Formula  Symmetry  Case  Functional  Remark  Calculated energy band gap [eV]  expt.
HfTiS2Se2  Pm  sheet, 1 layer  GGA-PBEsol  -  0.0  -
Ca2VN3  C2/c  (001) surface, 5.7 Å film  PBE0  -  3.4  -
alpha-quartz SiO2  P3121  (0001) surface, 7.3 Å film  r2SCAN meta-GGA  -  4.2  bulk SiO2 (quartz, P3121): band gap = 9.0 eV (approximate)
orthorhombic HfZr2NbO8  Cmm2  -  GGA-PBEsol  -  0.0  -
alpha-gallia  R-3c  -  MS2  -  2.9  band gap = 5.1 eV (α, corundum)
(0001)-oriented hexagonal Li2AgP surface  P63/mmc  3.8 Å film  GGA-PBE  doubtful: the gap is so narrow that the bands may be crossed or inverted  0.0  -
monoclinic hafnium(IV) chloride  P2/c  -  r²SCAN+rVV10  -  4.4  -
rhombohedral InSbTe3  R3m  freestanding sheet, 2 layers  PBE+D3(BJ)  doubtful: the gap is so narrow that the bands may be crossed or inverted  0.0  -
monoclinic TaMo2S5Se  Cm  freestanding sheet, 1 layer  PBE+D3(BJ)  -  0.0  -
orthorhombic TaNb2N5  Cmc21  -  r2SCAN meta-GGA  -  1.2  -
orthorhombic CrVP2  Imm2  -  GGA-PBE  -  0.0  -
Al6As2PSb3  P31m  -  HSE06@PBE  -  0.9  -
ordered In0.5Al0.5P  -  (11-20) thin film, about 8 Å thick ({110} on the underlying cubic axes), with As for the outermost P  HSE03  -  1.9  -
orthorhombic Ga2Al2PN3  Fmm2  -  HSE06@PBE  -  2.0  -
vacancy-ordered double perovskite cesium hexaiodotellurate  -  -  PBE0@PBE  -  2.6  optical gap = 1.59 eV (approximate, UV-visible diffuse reflectance)
(10-10)-oriented trigonal WTiN2 surface  P-3m1  9.8 Å film  GGA-PBEsol  -  0.0  -
(11-20)-oriented rhombohedral lanthanum aluminum oxide surface  -  10.7 Å film  r²SCAN+D4  -  4.3  bulk LaAlO3 (R-3c): band gap = 5.6 eV (single crystal, optical measurement)
(110)-oriented NaCl-type caesium fluoride surface  -  17.1 Å film  HSE06 hybrid DFT  -  5.7  bulk CsF (Fm-3m): band gap = 9.9 eV
monoclinic ordered BiNbTe1.5Se2.5  Pm  -  DFT-LDA  -  0.0  -
Sb4Se3S3  Pmn21  -  DFT-LDA  -  0.9  Sb4Se3S3 (alloy, Pnma): band gap = 1.33 eV (nanostructure, optical absorption)
monoclinic MgHfTiO5  C2/m  -  HSEsol  -  4.5  -
wurtzite gallium(III) antimonide  P63mc  -  LAK  -  0.6  GaSb (P63mc): band gap = 0.84 eV (nanostructure, monochromated valence EELS onset)
purple plague (AuAl2)  Fm-3m  (111) surface, 10.4 Å film  GGA-PBEsol  -  0.0  bulk AuAl2 (Fm-3m): band gap = 0 eV (a metal, no gap)
WTiC2  P-6m2  -  GGA-PBEsol  -  0.0  -
(110)-oriented 3C-aluminium nitride surface  -  6.2 Å film  r²SCAN+D3(BJ)  -  3.0  bulk AlN (zincblende, F-43m): band gap = 5.34 eV
(100)-oriented monoclinic AuIn4 surface  C2/m  6.0 Å film  rSCAN  -  0.0  -
rhombohedral tungsten disulphide  -  -  HSE06@PBE  -  1.3  optical gap = 2.07 eV (3R)
aluminium arsenide  -  (110) thin film, about 10 Å thick  AM05  -  0.8  -
(11-20)-oriented rhombohedral Li4PCl surface  R-3m  8.4 Å film  GGA-PBE  -  1.4  -
monoclinic dilithium carbonate  C2/m  -  HSE06@PBE  -  6.6  Li2CO3 (C2/c): optical gap = 7.5 eV (roughly, between 7.1 and 7.6 eV by the onset's assumed shape, at 295 K, by reflection electron energy loss spectroscopy)
(010)-oriented monoclinic ordered In0.5Al0.5P0.5As0.5 surface  Pm  6.1 Å film  GGA-PBE  -  0.4  -
(100)-oriented orthorhombic ordered In0.5Ga0.5As surface  Pmn21  4.2 Å film  HSEsol  -  2.2  In0.5Ga0.5As (alloy): band gap = 0.8 eV (polycrystal, 100 K, direct, n = 5e16 to 2.5e18 cm-3, photoconductivity)